Formula; Symmetry; System; Functional; Remark; Result; measured
GeS; R3m; -1% uniaxial strain along [0001]; PBEsol; -; "cell parameter a 3.769 Å; lattice parameter c 9.377 Å; mass density 4.522 g/cc; mean NN distance 2.565 Å; shortest Ge–X distance (X in the first shell) 2.565 Å; avg. transverse strain εT 0.221 %"; unstrained GeS (amorphous): density = 3.31 g/cm³ (freshly precipitated powder)
MoS4W; -; sheet; PBEsol; -; "cell parameter a 3.143 Å; b lattice parameter 5.446 Å; mean NN distance 2.394 Å; out-of-plane distance between the outermost atoms 3.126 Å; shortest W–X distance (X in the first shell) 2.392 Å; distance from tungsten to the furthest atom in its first coordination sphere 2.397 Å"; -
rhombohedral Cd4KP3; R-3m; -; PBEsol; -; "cell parameter a 4.328 Å; lattice parameter c 35.11 Å; mass density 5.087 g/cc; mean NN distance 2.673 Å"; a = 4.353, c = 35.381 Å (200 K, diffraction)
rhombohedral C2SiTi; R3m; -; PBEsol; -; "cell parameter a 3.170 Å; lattice parameter c 15.99 Å; mass density 3.580 g/cc; mean NN distance 1.928 Å; shortest Si–X distance (X in the first shell) 1.901 Å; distance from silicon to the furthest atom in its first coordination sphere 1.919 Å"; -
cubic GaMn3; Pm-3n; -0.5% [111] uniaxial strain; PBEsol; -; "cell parameter a 4.478 Å; mass density 8.677 g/cc; mean NN distance 2.305 Å; shortest Ga–X distance (X in the first shell) 2.502 Å; distance from gallium to the furthest atom in its first coordination sphere 2.504 Å; avg. transverse strain εT 0.190 %"; unstrained GaMn3 (tetragonal, I4/mmm): density = 7184 kg/m³, or 7.184 g/cm³ (300 K, from X-ray cell)
orthorhombic CCaO3; Pnma; +2% [001] uniaxial strain; PBE; -; "cell parameter a 6.611 Å; b lattice parameter 8.470 Å; lattice parameter c 4.633 Å; mass density 2.562 g/cc; mean NN distance 1.516 Å; shortest Ca–X distance (X in the first shell) 2.387 Å"; "CCaO3 (Pnma): a = 5.748, b = 4.965, c = 7.964 Å (diffraction, on the paper's own axes); unstrained CCaO3 (orthorhombic, Pnma): density = 2.94 g/cm³ (single crystal)"
tetragonal GeO2Sn; P4/nmm; biaxial ε∥ = +4.5%, (001) plane; rev-vdW-DF2; -; "cell parameter a 3.896 Å; lattice parameter c 8.970 Å; mass density 5.447 g/cc; mean NN distance 2.209 Å; shortest O–X distance (X in the first shell) 2.157 Å; distance from oxygen to the furthest atom in its first coordination sphere 2.262 Å"; -
alabandite (MnS); -; 6 GPa; PBE; not the ground state; "cell parameter a 4.954 Å; mass density 4.753 g/cc; mean NN distance 2.477 Å; shortest Mn–X distance (X in the first shell) 2.477 Å; distance from manganese to the furthest atom in its first coordination sphere 2.477 Å; ΔV/V0 -7.738 %"; "MnS (NaCl type, Fm-3m) at ambient pressure: a = 5.224 Å; MnS (alabandite, cubic, Fm-3m) at ambient pressure: density = 4.054 g/cm³ (298 K)"
orthorhombic FeMnNiO4; Imma; +1.6% [100] uniaxial strain; PBEsol; -; "cell parameter a 5.808 Å; b lattice parameter 5.918 Å; lattice parameter c 8.065 Å; mass density 5.594 g/cc; mean NN distance 1.912 Å; shortest Fe–X distance (X in the first shell) 1.885 Å"; -
In3NAsSb; P3m1; at 0.5 GPa; PBEsol; -; "cell parameter a 4.092 Å; lattice parameter c 20.83 Å; mass density 6.105 g/cc; mean NN distance 2.441 Å; shortest As–X distance (X in the first shell) 2.560 Å; distance from arsenic to the furthest atom in its first coordination sphere 2.603 Å"; -
tetragonal Pb6S3Se2Te; P4/mmm; 1 GPa; PBEsol; -; "cell parameter a 4.271 Å; lattice parameter c 18.08 Å; mass density 8.182 g/cc; mean NN distance 2.984 Å; shortest Se–X distance (X in the first shell) 2.957 Å; distance from selenium to the furthest atom in its first coordination sphere 3.020 Å"; -
monoclinic MoN4W2Zr; P2/m; biaxial ε∥ = -3%, (001) plane; PBEsol; -; "cell parameter a 4.830 Å; b lattice parameter 2.797 Å; lattice parameter c 5.864 Å; mass density 12.81 g/cc; mean NN distance 2.152 Å; shortest Zr–X distance (X in the first shell) 2.215 Å"; -
hexagonal Ho2Mn3Pd3; P63/mmc; -; PBE; -; "cell parameter a 5.844 Å; lattice parameter c 9.416 Å"; -
orthorhombic N2NbTa; Pmm2; -; PBE; -; "cell parameter a 2.891 Å; b lattice parameter 2.957 Å; lattice parameter c 5.120 Å; mass density 11.45 g/cc; mean NN distance 2.228 Å; shortest Nb–X distance (X in the first shell) 2.242 Å"; -
rhombohedral Gd2SSe; R-3m; -; PBEsol; -; "cell parameter a 3.972 Å; lattice parameter c 19.70 Å; mass density 7.878 g/cc; mean NN distance 2.787 Å"; -
rhombohedral Ba2N; R-3m; -; r2SCAN+D3(BJ); doubtful; cell parameter a 3.985 Å; a = 4.029, c = 22.425 Å (293 K)
tetragonal Ni2Pd; I4/mmm; ferromagnetic order; PBE; -; "cell parameter a 2.656 Å; lattice parameter c 10.62 Å; mass density 9.927 g/cc; mean NN distance 2.516 Å"; -
rock-salt SnTe; Fm-3m; -; PBEsol; -; "cell parameter a 6.275 Å; mass density 6.622 g/cc; mean NN distance 3.137 Å"; a = 6.28 Å (cubic), density = 6.5 g/cm³ (cubic, 298 K)
Mg3CdZn4O8; Pm; at 3 GPa; PBE; -; "cell parameter a 5.269 Å; b lattice parameter 6.649 Å; lattice parameter c 5.712 Å; mass density 4.770 g/cc; mean NN distance 1.985 Å; shortest O–X distance (X in the first shell) 1.939 Å"; -
trigonal Ga4SSeTe2; P3m1; biaxial ε∥ = +2.4%, (0001) plane; PBE+D3(BJ); -; "cell parameter a 3.996 Å; lattice parameter c 15.72 Å; mass density 4.929 g/cc; mean NN distance 2.514 Å; shortest S–X distance (X in the first shell) 2.466 Å; distance from sulfur to the furthest atom in its first coordination sphere 2.466 Å"; -
orthorhombic AlCoLu; Amm2; -; PBE; -; "cell parameter a 8.329 Å; b lattice parameter 5.309 Å; lattice parameter c 9.074 Å"; -
LaAgOS; P4/nmm; -; PBE; -; "cell parameter a 4.090 Å; lattice parameter c 9.102 Å; mass density 6.432 g/cc; mean NN distance 2.539 Å"; a = 4.05, c = 9.039 Å (X-ray diffraction), density = 6.3 g/cm³ (directly measured, not from X-ray cell, measured density)
trigonal Cd2SeTe2Zn; P3m1; -; PBEsol; -; "cell parameter a 4.389 Å; lattice parameter c 21.63 Å; mass density 5.746 g/cc; mean NN distance 2.645 Å; shortest Cd–X distance (X in the first shell) 2.630 Å; distance from cadmium to the furthest atom in its first coordination sphere 2.809 Å"; -
In3PAsSb; Cm; +1.5% biaxial strain in the (001) plane; PBE; -; "cell parameter a 14.90 Å; b lattice parameter 4.490 Å; lattice parameter c 6.183 Å; mass density 5.084 g/cc; mean NN distance 2.663 Å; shortest As–X distance (X in the first shell) 2.686 Å"; -